DFT results

Calculations on CdGaSbTe (R3m) with r²SCAN+rVV10 yield a V/N of 31 Å³/atom.

With DFT (r2SCAN), we obtain for B11 TiAu (P4/nmm) a V/N of 17 Å³/atom. As measured, TiAu (Pm-3m) has a volume of 17.23 Å³/atom (diffraction).

Calculations on B1 yttrium phosphide with r²SCAN+rVV10 yield a V/N of 23 Å³/atom. When it is measured, the volume is 22.69 Å³/atom (diffraction).

With DFT (r2SCAN), we obtain for Rb12Au5Bi (Immm) a V/N of 45 Å³/atom.

With DFT (r2SCAN), we obtain for In2Zn3Te6 (R3, #146) a V/N of 32 Å³/atom.

Calculations on GaZn2Ti5 (I4/mmm, #139) with DFT (r2SCAN) yield a V/N of 16 Å³/atom.

Calculations on TaRuBe4 (F-43m) with DFT (r2SCAN) yield a V/N of 10 Å³/atom.

With DFT (r2SCAN), we obtain for B2 CoFe a V/N of 11 Å³/atom. When it is measured, the volume is 11.66 Å³/atom (diffraction).

With DFT (r2SCAN), we obtain for γ′-PdFe3N a V/N of 11 Å³/atom.

Calculations on Al2Se2S (Cc, #9) with DFT (r2SCAN) yield a V/N of 24 Å³/atom.

Calculations on antiperovskite Sc3InN (Pm-3m) with DFT (r2SCAN) yield a V/N of 18 Å³/atom. Experiment gives it a volume of 17.60 Å³/atom (diffraction).

With HSE06+D3, we obtain for As4Se4 (P21/c) a V/N of 24 Å³/atom. Measurements on it find a volume of 26.61 Å³/atom (diffraction).

Calculations on Pb2Cs2O3 (I2_13, #199) with r²SCAN+rVV10 yield a V/N of 26 Å³/atom.

With r²SCAN+rVV10, we obtain for SnSb2Te3 (P-3m1, #164) a V/N of 32 Å³/atom.

Calculations on NiGeO2 (P21) with r²SCAN+U yield a V/N of 16 Å³/atom.

Calculations on InZnPSe (R3m, #160) with r²SCAN+rVV10 yield a V/N of 24 Å³/atom.